We ran r2SCAN on LiYPtSi (F-43m, no. 216) and found that its ρ is 7.948 g/cm3, its average nearest-neighbor distance is 2.787 angstrom, its lattice constant a is 6.436 angstrom and its Pt-site bond length averaged over the 8 nearest neighbours is 2.787 angstrom.

When CdPt2In (Pmm2) is calculated with r2SCAN, the ρ is 14.75 g/cm3, the average nearest-neighbor distance is 2.834 angstrom, the lattice constant a is 2.950 angstrom, the cell length b is 4.822 angstrom, the c-axis lattice parameter is 4.885 angstrom and the Cd-site bond length averaged over the 12 nearest neighbours is 2.929 angstrom.

We ran r2SCAN on zincblende ZnS (F-43m, no. 216) (ε_[110] = +1%, uniaxial) and found that its ρ is 4.124 g/cm3, its average nearest-neighbor distance is 2.334 angstrom, its min. S–1NN distance is 2.334 angstrom, its longest S–neighbour distance in the first coordination sphere is 2.338 angstrom and its average strain perpendicular to the loading direction is -0.294 %. In the lab, unstrained ZnS (β (cubic), F-43m) shows a density of 4.1 g/cm³ (theoretical density).

We ran rVV10 on CrSe2 (Cmcm, no. 63) and found that its ρ is 5.803 g/cm3, its average nearest-neighbor distance is 2.459 angstrom, its lattice constant a is 3.272 angstrom, its cell length b is 5.707 angstrom, its c-axis lattice parameter is 12.87 angstrom and its Se-site bond length averaged over the 3 nearest neighbours is 2.467 angstrom.

When ScTi2B6 (P6/mmm, no. 191) is calculated with r2SCAN, the ρ is 4.221 g/cm3, the average nearest-neighbor distance is 1.964 angstrom, the lattice constant a is 5.303 angstrom, the c-axis lattice parameter is 3.321 angstrom and the Ti-site bond length averaged over the 12 nearest neighbours is 2.419 angstrom.

We ran r2SCAN on Ta2NbCN2 (Ama2, no. 40) and found that its ρ is 11.74 g/cm3, its average nearest-neighbor distance is 2.089 angstrom, its lattice constant a is 5.851 angstrom, its cell length b is 9.197 angstrom, its c-axis lattice parameter is 5.203 angstrom and its Nb-site bond length averaged over the 6 nearest neighbours is 2.187 angstrom.

When N (Immm, no. 71) is calculated with HSE06+D3, the ρ is 1.093 g/cm3, the average nearest-neighbor distance is 1.102 angstrom and the smallest separation between any nitrogen atom and another atom is 1.102 angstrom. As measured, N2 (solid) has a density of 1026 kg/m³ (21 K).

When ZrSiSb2 (Amm2) is calculated with r2SCAN, the ρ is 6.749 g/cm3, the average nearest-neighbor distance is 2.709 angstrom, the lattice constant a is 4.002 angstrom, the cell length b is 4.097 angstrom, the c-axis lattice parameter is 10.89 angstrom and the Si-site bond length averaged over the 7 nearest neighbours is 2.812 angstrom.

We ran r2SCAN on MgHfIrGa (F-43m, no. 216) and found that its ρ is 11.94 g/cm3, its average nearest-neighbor distance is 2.759 angstrom, its lattice constant a is 6.371 angstrom and its Ga-site bond length averaged over the 8 nearest neighbours is 2.759 angstrom.

When Hf3Au2 (I4/mmm, no. 139) is calculated with r2SCAN, the ρ is 15.42 g/cm3, the lattice constant a is 3.464 angstrom, the c-axis lattice parameter is 16.68 angstrom and the Hf-site bond length averaged over the 14 nearest neighbours is 3.205 angstrom.

When CaZn2O3 (Immm, no. 71) is calculated with HSE06, the ρ is 5.199 g/cm3, the average nearest-neighbor distance is 2.070 angstrom, the lattice constant a is 3.174 angstrom, the cell length b is 4.260 angstrom, the c-axis lattice parameter is 10.34 angstrom and the Ca-site bond length averaged over the 8 nearest neighbours is 2.579 angstrom.

We ran r2SCAN on chalcopyrite CuGaTe2 and found that its ρ is 5.900 g/cm3, its average nearest-neighbor distance is 2.590 angstrom, its lattice constant a is 6.032 angstrom, its c-axis lattice parameter is 12.02 angstrom and its mean nearest-neighbour (NN) distance of tellurium for a coordination number of 4 is 2.609 angstrom. When it is measured, the density is 5.99 g/cm³ (chalcopyrite) and a = 6.019, c = 11.931 Å (polycrystal, 99% dense, powder XRD).

When MgPb2Sn2Te5 (Imm2, no. 44) is calculated with r2SCAN, the ρ is 6.755 g/cm3, the average nearest-neighbor distance is 3.117 angstrom, the lattice constant a is 4.484 angstrom, the cell length b is 6.401 angstrom, the c-axis lattice parameter is 22.51 angstrom and the Te-site bond length averaged over the 6 nearest neighbours is 3.187 angstrom.

When MoHf2S6 (R-3, no. 148) is calculated with rVV10, the ρ is 5.556 g/cm3, the average nearest-neighbor distance is 2.510 angstrom, the lattice constant a is 6.191 angstrom, the c-axis lattice parameter is 17.43 angstrom and the Hf-site bond length averaged over the 6 nearest neighbours is 2.558 angstrom.

When Pb2TeSe6 (C2/m, no. 12) is calculated with r2SCAN+rVV10, the ρ is 6.774 g/cm3, the average nearest-neighbor distance is 2.706 angstrom, the lattice constant a is 13.79 angstrom, the cell length b is 4.018 angstrom, the c-axis lattice parameter is 8.987 angstrom and the β (conventional cell) is 90.08 deg.

When Ca2AgInSe4 (I-42m, no. 121) is calculated with r2SCAN, the ρ is 4.054 g/cm3, the average nearest-neighbor distance is 2.675 angstrom, the lattice constant a is 6.405 angstrom, the c-axis lattice parameter is 12.35 angstrom and the Ca-site bond length averaged over the 4 nearest neighbours is 2.821 angstrom.

When CaInCl3 (Cmcm, no. 63) is calculated with r2SCAN, the ρ is 3.038 g/cm3, the average nearest-neighbor distance is 2.803 angstrom, the lattice constant a is 4.063 angstrom, the cell length b is 13.56 angstrom, the c-axis lattice parameter is 10.37 angstrom and the average first-shell bond length around the Cl site is 2.820 angstrom.

When HgCdSSe (P6_3mc, no. 186) is calculated with HSE06, the ρ is 6.415 g/cm3, the average nearest-neighbor distance is 2.582 angstrom, the lattice constant a is 4.268 angstrom, the c-axis lattice parameter is 13.92 angstrom and the Cd-site bond length averaged over the 4 nearest neighbours is 2.614 angstrom.

When TiAuZn2 (P4/mmm, no. 123) is calculated with r2SCAN, the ρ is 10.03 g/cm3, the average nearest-neighbor distance is 2.772 angstrom, the lattice constant a is 3.921 angstrom, the c-axis lattice parameter is 4.044 angstrom and the Zn-site bond length averaged over the 12 nearest neighbours is 2.802 angstrom.

When In4SSe (C2/m, no. 12) is calculated with rVV10, the ρ is 5.502 g/cm3, the average nearest-neighbor distance is 2.920 angstrom, the lattice constant a is 13.27 angstrom, the cell length b is 4.240 angstrom, the c-axis lattice parameter is 7.341 angstrom and the β (conventional cell) is 123.6 deg.

We ran HSE06 on Hf2ZrPtS8 (C2/m, no. 12) and found that its ρ is 5.571 g/cm3, its average nearest-neighbor distance is 2.474 angstrom, its lattice constant a is 12.23 angstrom, its cell length b is 7.333 angstrom, its c-axis lattice parameter is 7.130 angstrom and its β (conventional cell) is 123.0 deg.

We ran r2SCAN on Mg2HgZn2Te5 (R3m, no. 160) and found that its ρ is 5.280 g/cm3, its average nearest-neighbor distance is 2.724 angstrom, its lattice constant a is 4.479 angstrom, its c-axis lattice parameter is 55.27 angstrom and its Te-site bond length averaged over the 4 nearest neighbours is 2.751 angstrom.

We ran HSE06 on Ba2TlTaO6 (Fm-3m, no. 225) (ε_[001] = -0.8%, uniaxial) and found that its ρ is 8.474 g/cm3, its average nearest-neighbor distance is 2.197 angstrom, its min. O–1NN distance is 1.973 angstrom, its longest O–neighbour distance in the first coordination sphere is 2.234 angstrom and its average strain perpendicular to the loading direction is 0.255 %.

We ran r2SCAN on OsAs4 (C2221) and found that its ρ is 8.543 g/cm3, its average nearest-neighbor distance is 2.430 angstrom, its lattice constant a is 5.516 angstrom, its cell length b is 11.36 angstrom, its c-axis lattice parameter is 6.081 angstrom and its As-site bond length averaged over the 4 nearest neighbours is 2.492 angstrom.

When TaTiN2 (P321) is calculated with r2SCAN, the ρ is 9.767 g/cm3, the average nearest-neighbor distance is 2.049 angstrom, the lattice constant a is 5.137 angstrom, the c-axis lattice parameter is 5.732 angstrom and the average first-shell bond length around the Ti site is 2.110 angstrom.

When Mg7ZnGe4 (P-43m, no. 215) is calculated with r2SCAN, the ρ is 3.470 g/cm3, the average nearest-neighbor distance is 2.723 angstrom, the lattice constant a is 6.314 angstrom, the mean nearest-neighbour (NN) distance of magnesium for a coordination number of 4 is 2.739 angstrom and the mean nearest-neighbour (NN) distance of zinc for a coordination number of 4 is 2.700 angstrom.

When TaReS3Se (P3m1, no. 156) is calculated with r2SCAN+D3(BJ), the ρ is 7.788 g/cm3, the average nearest-neighbor distance is 2.443 angstrom, the lattice constant a is 3.318 angstrom, the c-axis lattice parameter is 12.12 angstrom and the Re-site bond length averaged over the 6 nearest neighbours is 2.395 angstrom.

We ran HSE06 on NaSr2AcTe2Se2 (P2/m, no. 10) and found that its ρ is 5.159 g/cm3, its average nearest-neighbor distance is 3.173 angstrom, its lattice constant a is 7.955 angstrom, its cell length b is 4.547 angstrom, its c-axis lattice parameter is 7.987 angstrom and its β (conventional cell) is 110.9 deg.

When CdHg2Be2Te5 (R3m, no. 160) is calculated with r2SCAN, the ρ is 6.447 g/cm3, the average nearest-neighbor distance is 2.627 angstrom, the lattice constant a is 4.359 angstrom, the c-axis lattice parameter is 54.92 angstrom and the Be-site bond length averaged over the 4 nearest neighbours is 2.573 angstrom.

We ran r2SCAN on TaVGe (P-62m, no. 189) and found that its ρ is 10.98 g/cm3, its average nearest-neighbor distance is 2.557 angstrom, its lattice constant a is 6.789 angstrom, its c-axis lattice parameter is 3.462 angstrom and its smallest separation between any vanadium atom and another atom is 2.453 angstrom.

We ran r2SCAN on NbZrCN (R3m, no. 160) and found that its ρ is 7.432 g/cm3, its average nearest-neighbor distance is 2.249 angstrom, its lattice constant a is 3.208 angstrom, its c-axis lattice parameter is 15.80 angstrom and its Nb-site bond length averaged over the 6 nearest neighbours is 2.248 angstrom.

We ran HSE06+D3 on tetradymite (Te2Bi2S) and found that its ρ is 7.450 g/cm3, its average nearest-neighbor distance is 3.005 angstrom, its lattice constant a is 4.239 angstrom, its c-axis lattice parameter is 30.30 angstrom and its Bi-site bond length averaged over the 6 nearest neighbours is 3.006 angstrom. In experiments on it, the density is 7.5 g/cm³ (tetradymite, natural mineral) and a = 4.238, c = 29.589 Å (tetradymite).